Computed values

crystal & symmetry & case & theory & remark & result & experiment \\
\hline
BeZnSeTe & Pmm2, orthorhombic & - & GGA-PBEsol & - & calculated E$_g$^dir 1.382 eV & - \\
Al2BP2As & P3m1 & -1.5% biaxial strain in the (10-10) plane, other dimensions held & HSE & - & calculated E$_g$^dir 2.113 eV & - \\
ordered Mg$_{0.5}$Zn$_{0.5}$O & P$\bar{3}$m1, trigonal & -0.5% uniaxial strain along [0001] & DFT-LDA & - & calculated E$_g$^dir 2.384 eV & Mg0.5Zn0.5O (alloy, P63mc): band gap 4.5 eV (film) \\
TiSi2-type RuAl$_2$ & - & -1.5% uniaxial strain along [010] & HISS & - & calculated E$_g$^dir 1.928 eV; E$_{strained}$ − E$_{unstrained}$ 3.421 meV/atom; uniaxial stress (tension positive) -5.526 GPa & - \\
Mg$_2$AgInSe$_4$ & I$\bar{4}$2m, tetragonal & - & WC & - & calculated E$_g$^dir 1.073 eV & - \\
ordered Sn$_{0.25}$Ge$_{0.75}$Se & Pm, monoclinic & - & evGW0@PBEsol & - & calculated E$_g$^dir 1.320 eV & - \\
CH$_2$ClF & P2$_1$, monoclinic & - & HLE16 & - & calculated E$_g$^dir 7.060 eV & - \\
MgHg$_3$S$_3$Te & Pmn2$_1$, orthorhombic & - & r2SCAN+D4 & - & calculated E$_g$^dir 0.686 eV & - \\
Ga$_2$AlBP$_4$ & R3m, rhombohedral & - & HSE & - & calculated E$_g$^dir 1.652 eV & - \\
Pb2Sb2O7 & C2/m & on the lattice of Ca2Sb2O7 & HSE & - & calculated E$_g$^dir 2.378 eV & - \\
ordered Ga$_{0.625}$In$_{0.375}$N & P3m1, trigonal & - & GW (G₀W₀@r2SCAN) & - & calculated E$_g$^dir 1.292 eV & - \\
ZnIn2GeN4 & I-42m & - & mBJ & - & calculated E$_g$^dir 1.545 eV & - \\
TeS & P1, triclinic & -2% biaxial strain in the (001) plane & optPBE-vdW & - & calculated E$_g$^dir 0.938 eV & - \\
GePtO4 & I41md & - & SG4 & - & calculated E$_g$^dir 0.883 eV & - \\
SnSi2 & I41/amd & -0.75% biaxial strain in the (001) plane & AM05 & doubtful: the gap is so narrow that the bands may be crossed or inverted & calculated E$_g$^dir 0.068 eV & - \\
Ga$_2$AlN$_3$ & Imm2, orthorhombic & +2% biaxial strain in the (001) plane & HSE & - & calculated E$_g$^dir 3.603 eV & Ga2AlN3 (alloy, P63mc): band gap 4.09 eV (film, photoluminescence peak) \\